Within TPSS, baddeleyite-type HfO₂ (remark: doubtful: it includes the strain energy of another functional's geometry) is found to have a ΔEf of -3.62 eV/atom. When it is measured, the formation enthalpy is -1144.7 kJ/mol (monoclinic, 298 K).
A two-dimensional (2D) nanosheet of ZnPS₃ (No. 12) (1 layer thick) was studied in PBE+D3(BJ), where its ΔEf equals -0.45 eV/atom.
MnW3Co2Ni2 (Fmm2) was studied in DFT (r2SCAN) (remark: doubtful: it includes the strain energy of another functional's geometry), where its ΔEf equals 0.20 eV/atom.
A sheet of W2MoS6 (Cm) (1 layer) was studied in r²SCAN+D3(BJ)-ATM+SOC (remark: doubtful: it includes the strain energy of another functional's geometry), where its ΔEf equals -0.94 eV/atom.
TiAl (P-6m2) was studied in PET-OMAD-S (machine-learned potential), where its ΔEf equals -0.24 eV/atom. In experiments on TiAl (P4/mmm), the formation enthalpy is -70.2 kJ/mol.
Pt₄NiLa (No. 65) was studied in DFT (r2SCAN) (remark: doubtful: it includes the strain energy of another functional's geometry), where its ΔEf equals -0.77 eV/atom.
Within PET-OMAD-S (machine-learned potential), ordered PbS₀.₅Se₀.₅ (No. 129) is found to have a ΔEf of -0.53 eV/atom.
Within DFT-PBEsol, BiAgKCsI₄Br₂ (No. 119) is found to have a ΔEf of -1.06 eV/atom.
TaTi3Ge2Si6 (C2) was studied in DFT-PBEsol (remark: doubtful: it includes the strain energy of another functional's geometry), where its ΔEf equals -0.59 eV/atom.
SnGeSi₄O₁₂ (No. 5) was studied in PBE+D3 (remark: doubtful: it includes the strain energy of another functional's geometry), where its ΔEf equals -2.30 eV/atom.
Within DFT (LDA), SnGe₄STe₄ (No. 160) is found to have a ΔEf of -0.15 eV/atom.
ordered Si₀.₅Ge₀.₅ (No. 164) was studied in DFT-PBE, where its ΔEf equals 0.04 eV/atom.